Calculated properties

CaZn2P2 (P-3m1), +1.5% biaxial strain in the (11-20) plane, other dimensions held / HSE06@PBE / theoretical lowest direct band-gap energy E_dir: 1.829 eV
MgZn2O3 (P3m1), at 4 GPa / HSE06@PBE / theoretical VBM–CBM gap: 3.14 eV [experiment: MgZn2O3 (alloy, P63mc): band gap = 3.99 eV (film, optical transmission)]
Hf₂N₂S (No. 194), -3% biaxial strain in the (0001) plane / HSE06@PBE / theoretical VBM–CBM gap: 1.93 eV
Hf2ZrTiO8 (Cm), -1.5% uniaxial strain along [001] / PBE (remark: doubtful) / harmonic mean of the directional hole effective masses: 3.648 m_0
D023 ZrAl₃, at 5 GPa / r2SCAN / lattice constant a: 3.945 angstrom / cell length c: 16.96 angstrom / volumetric mass density: 4.333 g/cm3 / average nearest-neighbour interatomic distance: 2.789 angstrom / minimum first-shell distance around Zr: 2.790 angstrom / d_max from Zr to its first coordination shell: 2.973 angstrom [experiment: ZrAl3 (tetragonal, I4/mmm) at ambient pressure: a = 4.016, c = 17.32 Å, density = 4.1 g/cm³]
SrCaRu2O6 (I-42m), +3% uniaxial strain along [110] / PBEsol / lattice constant a: 5.536 angstrom / cell length c: 7.597 angstrom / volumetric mass density: 6.074 g/cm3 / average nearest-neighbour interatomic distance: 2.047 angstrom / minimum first-shell distance around O: 1.898 angstrom / d_max from O to its first coordination shell: 2.029 angstrom
InBSb₂ (No. 156) / r2SCAN / density of electronic states g(E) within roughly 0.2 eV on either side of the Fermi level: 0.198 states/eV per atom / mean Fermi speed: 4.423 10⁵ m/s
Tl2BiSbSe4 (C2/m), -1% biaxial strain in the (010) plane / HSEsol (remark: doubtful: the step to a band edge, which was taken from another method's bands, may not hold here) / theoretical VBM–CBM gap: 0.00 eV
Te2MoO9 (P-3m1), at 15 GPa / HSE06@PBE / theoretical lowest direct band-gap energy E_dir: 3.037 eV
TiMoCo₄ (No. 216) / PBEsol (remark: doubtful) / net spin moment: 0.10 Bohr magnetons per atom
TmAu₂In (No. 225), on the lattice of TmCu2In / r2SCAN / density of electronic states g(E) within roughly 0.2 eV on either side of the Fermi level: 2.263 states/eV per atom / mean Fermi speed: 1.727 10⁵ m/s / degree of spin polarisation around EF: -82.16 % / max. atomic spin moment ms: 1.617 Bohr magnetons
SnSi4Ge5 (R3m) / GFN1-xTB (tight binding) / density of electronic states g(E) within roughly 0.2 eV on either side of the Fermi level: 0.066 states/eV per atom
PdCoGaAl (No. 99), at 2 GPa / PET-OMat-S (machine-learned potential) / average volume per atom: 13.2 Å^3/atom
Pb4HgS5 (I-4m2) / MACE-MPA-0 (machine-learned potential) / wavenumber of the lowest-lying optical phonon at the Brillouin zone centre (negative if imaginary): -36.41 1/cm
V₂CSi (No. 59), at 3 GPa / PBEsol (remark: doubtful: it relaxed to a cell whose proportions differ from the given one's by over 8%) / density of electronic states g(E) within roughly 0.2 eV on either side of the Fermi level: 0.758 states/eV per atom
ScMg2Se3F (P-6m2), +1.5% biaxial strain in the (0001) plane / PBEsol / total (electronic + ionic) dielectric constant: 25.5
Sr₂CoGaO₅ (No. 69) / PBE+U / lattice constant a: 7.641 angstrom / lattice parameter b: 8.231 angstrom / cell length c: 15.85 angstrom
TaNb₃Co₈ (No. 156), no spin / r2SCAN / density of electronic states g(E) within roughly 0.4 eV on either side of the Fermi level: 1.374 states/eV per atom
Si₄C₃Ge (No. 8), +2% uniaxial strain along [001], other dimensions held / optB88-vdW / density of electronic states g(E) within roughly 0.2 eV on either side of the Fermi level: 0.112 states/eV per atom
VSiC₂ (No. 156) / r2SCAN / average volume per atom: 10.9 Å^3/atom
Co₃PdSi₄ (No. 146) / GFN1-xTB (tight binding) / average volume per atom: 12.3 Å^3/atom
SrFCl (No. 194) / PBEsol / theoretical VBM–CBM gap: 5.44 eV
TaTi3Si2Ge2 (Pmmm), +4.5% uniaxial strain along [010] / PBEsol / theoretical VBM–CBM gap: 0.00 eV
In₃GaP₄ (No. 38) / r2SCAN / theoretical VBM–CBM gap: 0.97 eV [experiment: In0.75Ga0.25P (P63mc): band gap = 1.6 eV (nanostructure, 10 K, photoluminescence assigned to band-to-band emission)]